CuP$_{2}$BiSe$_{6}$ (space group #163), [11$\bar{2}$0] axis strained by +1.5%, remaining dimensions unchanged; MACE-MPA-0+D3(BJ) (machine-learned potential); energy relative to the unstrained cell -0.211 meV/atom; uniaxial stress, positive in tension 0.683 GPa
NaLuS$_{2}$ (space group #166); optB88-vdW; volume 21.6 Å³/atom; vs lab value: volume 21.49 Å³/atom (293 K, diffraction)
Lu$_{2}$O$_{2}$S (space group #164); HSE06@PBE; calculated band gap 4.17 eV; vs lab value: optical gap 4.48 eV (at an unstated temperature, by diffuse reflectance, on a powder)
Hf$_{3}$ZrN$_{4}$ (space group #12), biaxial ε$_{∥}$ = -3%, (010) plane; PBE; lattice constant a 10.36 Å; lattice constant b 3.289 Å; lattice constant c 5.412 Å; density 12.49 g/cm³; mean distance to the nearest neighbour 2.200 Å; shortest distance from N to its first shell of neighbours 2.189 Å
TaNbP$_{2}$ (space group #166); PET-OMAD-S (machine-learned potential); formation energy -0.59 eV/atom
PbCl2, sheet, +3% biaxial strain in its plane; PBEsol (remark: without LO-TO splitting); highest zone-center phonon frequency 171 cm-1
Cd3S2Se (space group P3m1); PET-MAD-S 1.6+D3(BJ) (machine-learned potential); volume 26.0 Å³/atom
NbW (space group #65), uniaxial [010] strain of -1.5%; r2SCAN; density of states within about 0.2 eV of the Fermi level 0.626 states/eV per atom; mean Fermi velocity 7.464 10⁵ m/s; energy relative to the unstrained cell 1.525 meV/atom; uniaxial stress, positive in tension -2.437 GPa
HfTaMoSi6 (space group P2); PBE; density of states within about 0.2 eV of the Fermi level 0.284 states/eV per atom
Ga$_{3}$P$_{2}$N (space group #36), uniaxial [001] strain of +0.8%; HSE06@PBE; calculated smallest direct gap 2.576 eV
RbSnF$_{3}$ (space group #221); PBE; volume 21.2 Å³/atom; vs lab value: RbSnF3 (P21/c): volume 20.64 Å³/atom (296 K, diffraction)
rutile GeO$_{2}$, uniaxial [100] strain of +1.6%; PBE; hole mass (harmonic mean over directions) 1.494 m_e; energy relative to the unstrained cell 1.269 meV/atom; uniaxial stress, positive in tension 2.672 GPa
SrCaVO$_{4}$ (space group #107), uniaxial [001] strain of -1.6%; PBEsol; lattice constant a 3.757 Å; lattice constant c 12.07 Å; density 4.730 g/cm³; mean distance to the nearest neighbour 2.027 Å; shortest distance from Sr to its first shell of neighbours 2.337 Å; longest distance from Sr to its first shell of neighbours 2.666 Å
BAs (space group #194); LDA (remark: without LO-TO splitting); highest zone-center phonon frequency 851 cm-1; vs lab value: BAs (zinc blende, F-43m): highest zone-centre phonon 698 cm⁻¹ (single crystal, 294 K, Raman spectroscopy)
Mg2CdZnO4 (space group P3m1), +2.4% biaxial strain in the (11-20) plane; PBE (remark: doubtful); static dielectric constant 9.1
Ti$_{2}$TaCo$_{6}$Al$_{3}$ (space group #25), biaxial ε$_{∥}$ = +1%, (001) plane; PBEsol; density of states within about 0.4 eV of the Fermi level 0.749 states/eV per atom; spin polarisation near the Fermi level -0.25 %; largest spin moment on one atom 0.306 μB; energy relative to the unstrained cell 2.117 meV/atom; mean in-plane stress, positive in tension 2.399 GPa
Zr$_{5}$AlSb$_{3}$ (space group #193); PBE; density of states within about 0.4 eV of the Fermi level 0.489 states/eV per atom
YLaCl$_{6}$ (space group #174), (0001) plane strained biaxially by +3%, remaining dimensions unchanged; PBEsol; energy relative to the unstrained cell 7.001 meV/atom; mean in-plane stress, positive in tension 1.901 GPa
TaVO5 (space group Cmcm), at 2 GPa; PBEsol; volume 15.4 Å³/atom; vs lab value: TaVO5 (Pnma) at ambient pressure: volume 16.19 Å³/atom (diffraction)
Rb$_{2}$ZrF$_{6}$ (space group #164); PBE; lowest optical phonon at the zone centre (negative if imaginary) -27.28 cm⁻¹; mean electronic relative permittivity 2.152; long-wavelength refractive index (mean over directions) 1.467; birefringence (extraordinary less ordinary index) -0.016
cotunnite-type CaH2 (space group Pnma), -2.4% biaxial strain in the (010) plane; PBE+D3(BJ) (remark: doubtful); hole mass (harmonic mean over directions) 2.202 m_e
FeNiB$_{2}$ (space group #31), biaxial ε$_{∥}$ = +1.2%, (001) plane; PBE; volume 8.0 Å³/atom
IrCo5 (space group Amm2), +2% biaxial strain in the (100) plane, other dimensions held; PBE; net magnetic moment 1.42 μB/atom
Cu2AgAl (space group Fm-3m); r2SCAN; formation energy -0.07 eV/atom